According to DFT-PBEsol, MnCo$_4$Ni$_2$ (space group Cm) has a lattice constant a of 4.221 Å, a lattice constant b of 2.436 Å, a lattice constant c of 14.07 Å, a density of 9.411 g/cm³, a mean distance to the nearest neighbour of 2.426 Å and a mean distance from Mn to its 12 nearest neighbours of 2.431 Å. According to DFT-HSE06, the point defect $\mathrm{As_{N}}$ in HfNH (space group F-43m) (with 5% arsenic) has a lattice constant a of 4.985 Å, a mean distance from the doped site to its 4 nearest neighbours of 2.478 Å and a change in volume per atom of 3.333 %. At the DFT-r2SCAN level, MgLaCuZn (space group F-43m) shows a lattice constant a of 6.961 Å. According to DFT-PBEsol, AcIrH$_6$ (space group R-3m) has a lattice constant a of 4.760 Å and a lattice constant c of 11.91 Å. According to DFT-r2SCAN, the point defect $\mathrm{Sn_{Ta}}$ in TaRh (space group P4/nmm) (sublattice concentration 1/16) has a lattice constant a of 3.274 Å, a lattice constant c of 6.006 Å, a mean distance from the doped site to its 14 nearest neighbours of 2.996 Å and a change in volume per atom of 0.474 %. According to r2SCAN+rVV10, As substituting for Hg in cinnabar (HgS) (space group P3221) (8.33% As) has a lattice constant a of 4.210 Å, a lattice constant c of 9.662 Å, a mean distance from the doped site to its 2 nearest neighbours of 2.226 Å and a change in volume per atom of 1.652 %. At the DFT-PBEsol level, the point defect $\mathrm{Mo_{V}}$ in Mg$_2$VO$_4$ (space group Fd-3m) (sublattice concentration 1/4) shows a lattice constant a of 8.374 Å, a mean distance from the doped site to its 4 nearest neighbours of 1.900 Å and a change in volume per atom of 1.690 %. According to DFT-r2SCAN, ScCr$_2$Pd$_9$ (space group P4/mmm) (remark: not the ground state) has a lattice constant a of 3.916 Å and a lattice constant c of 11.79 Å. At the DFT-r2SCAN level, SrAuP (space group P2$_1$3) shows a lattice constant a of 6.618 Å. According to DFT-r2SCAN, Ru$_2$Ni (space group Cmcm) has a lattice constant a of 7.911 Å, a lattice constant b of 4.506 Å, a lattice constant c of 4.211 Å, a density of 11.54 g/cm³, a mean distance to the nearest neighbour of 2.551 Å and a shortest distance between two atoms of 2.551 Å. At the DFT-r2SCAN level, the point defect $\mathrm{Bi_{Te}}$ (next to 2 Cd and 2 Mg) in Mg$_3$CdTe$_4$ (space group P-4m2) (sublattice concentration 1/16) shows a lattice constant a of 4.563 Å, a lattice constant c of 13.18 Å, a mean distance from the doped site to its 4 nearest neighbours of 2.873 Å and a change in volume per atom of 0.466 %. At the DFT-r2SCAN level, the point defect $\mathrm{Se_{S}}$ (site 2 of 3) in Ba$_2$Sn$_3$S$_8$ (space group C2/m) (sublattice concentration 1/16) shows a lattice constant a of 15.09 Å, a lattice constant b of 7.743 Å, a lattice constant c of 6.597 Å, a mean distance from the doped site to its 2 nearest neighbours of 2.670 Å and a change in volume per atom of 0.706 %. At the DFT-PBEsol level, RaHfS$_3$ (space group Amm2) shows a lattice constant a of 4.971 Å, a lattice constant b of 7.030 Å and a lattice constant c of 7.030 Å. According to DFT-r2SCAN, the point defect $\mathrm{Si_{As}}$ (next to 1 Al and 3 Ga) in Ga$_5$Al$_3$As$_8$ (space group P-4m2) (sublattice concentration 1/32) has a lattice constant a of 8.017 Å, a lattice constant c of 5.675 Å, a mean distance from the doped site to its 4 nearest neighbours of 2.393 Å and a change in volume per atom of -0.024 %. According to DFT-r2SCAN, the point defect $\mathrm{Ga_{Sb}}$ in Hf$_2$Ti$_2$BiSb (space group I4mm) (sublattice concentration 1/5) has a lattice constant a of 3.965 Å, a lattice constant c of 15.67 Å, a mean distance from the doped site to its 9 nearest neighbours of 2.768 Å and a change in volume per atom of -0.976 %. At the DFT-r2SCAN level, FeNi5B6 (space group Amm2) shows a lattice constant a of 8.909 Å, a lattice constant b of 2.914 Å and a lattice constant c of 7.313 Å. At the DFT-PBEsol level, the point defect $\mathrm{Ni_{Co}}$ in Sc$_3$Co$_2$Ga (space group P4/mmm) (sublattice concentration 1/8) shows a lattice constant a of 3.139 Å, a lattice constant c of 9.639 Å, a mean distance from the doped site to its 8 nearest neighbours of 2.697 Å and a change in volume per atom of 0.265 %. At the r2SCAN+D3(BJ) level, the point defect $\mathrm{P_{S}}$ (next to 3 Hf) in HfPt$_2$S$_2$Se$_4$ (space group P3m1) (sublattice concentration 1/8) shows a lattice constant a of 3.686 Å, a lattice constant c of 16.24 Å, a mean distance from the doped site to its 3 nearest neighbours of 2.536 Å and a change in volume per atom of -2.811 %. At the DFT-r2SCAN level, In$_2$Ga$_4$As$_3$Sb$_3$ (space group P31m) shows a lattice constant a of 7.383 Å, a lattice constant c of 7.026 Å, a density of 5.501 g/cm³, a mean distance to the nearest neighbour of 2.544 Å and a shortest distance between two atoms of 2.470 Å. According to DFT-r2SCAN, Ti3WGeSi7 (space group P2) has a lattice constant a of 4.761 Å, a lattice constant b of 8.263 Å and a lattice constant c of 4.880 Å. According to DFT-r2SCAN, the point defect $\mathrm{Pb_{Ga}}$ in Ga$_4$As$_3$Sb (space group I-42m) (sublattice concentration 1/20) has a lattice constant a of 5.832 Å, a lattice constant c of 11.64 Å, a mean distance from the doped site to its 4 nearest neighbours of 2.785 Å and a change in volume per atom of 2.357 %. At the DFT-PBEsol level, the point defect $\mathrm{Ru_{Ir}}$ in CrIr$_3$ (space group Pm-3m) (sublattice concentration 1/24) shows a lattice constant a of 3.775 Å, a mean distance from the doped site to its 12 nearest neighbours of 2.661 Å and a change in volume per atom of -0.166 %. According to DFT-r2SCAN, the point defect $\mathrm{Ga_{Pb}}$ (site 1 of 3) in Pb$_3$Sn$_2$Se$_4$Te (space group Cm) (sublattice concentration 1/9) (remark: doubtful: the cells may differ in a second way, such as a distortion that only some of them made, so their differences needn't come from the stated change) has a lattice constant a of 7.665 Å, a lattice constant b of 4.326 Å, a lattice constant c of 17.90 Å, a mean distance from the doped site to its 6 nearest neighbours of 3.030 Å and a change in volume per atom of -0.644 %. At the DFT-r2SCAN level, LiIrBi2O6 (space group R3) shows a lattice constant a of 5.601 Å and a lattice constant c of 13.94 Å. According to DFT-PBEsol, SrMoNiP$_2$ (space group I-4m2) has a lattice constant a of 3.895 Å, a lattice constant c of 11.82 Å, a density of 5.633 g/cm³, a mean distance to the nearest neighbour of 2.505 Å and a shortest distance between two atoms of 2.323 Å. At the DFT-PBEsol level, La substituting for U in UAsSb (space group P4/nmm) (1 in 8) shows a lattice constant a of 4.104 Å, a lattice constant c of 8.263 Å, a mean distance from the doped site to its 9 nearest neighbours of 3.109 Å and a change in volume per atom of 1.833 %. At the DFT-r2SCAN level, Cs$_2$NaNbOF$_5$ (space group I4mm) shows a lattice constant a of 6.320 Å and a lattice constant c of 8.741 Å. According to DFT-r2SCAN, Ta$_2$NbVO$_{10}$ (space group Amm2) has a lattice constant a of 7.007 Å, a lattice constant b of 7.034 Å and a lattice constant c of 9.242 Å. At the DFT-r2SCAN level, the point defect $\mathrm{P_{N}}$ (next to 3 Mg, 1 Ti and 2 Zr) in Mg$_2$ZrTiN$_4$ (space group P2/m) (sublattice concentration 1/16) shows a lattice constant a of 5.454 Å, a lattice constant b of 3.196 Å, a lattice constant c of 5.441 Å, a mean distance from the doped site to its 6 nearest neighbours of 2.415 Å and a change in volume per atom of 5.688 %. According to DFT-PBEsol, GdPd$_2$In (space group Fm-3m) has a lattice constant a of 6.730 Å, a density of 10.57 g/cm³, a mean distance to the nearest neighbour of 2.914 Å and a shortest distance between two atoms of 2.914 Å. Experiment gives GdPd2In (Fm-3m) a = 6.756 Å (diffraction). At the DFT-r2SCAN level, HfTiGe$_4$ (space group C2/m) shows a lattice constant a of 9.621 Å, a lattice constant b of 3.167 Å and a lattice constant c of 7.184 Å. At the DFT-r2SCAN level, Hf$_3$Ir$_2$CuAl$_3$ (space group P31m) shows a lattice constant a of 7.193 Å and a lattice constant c of 3.337 Å.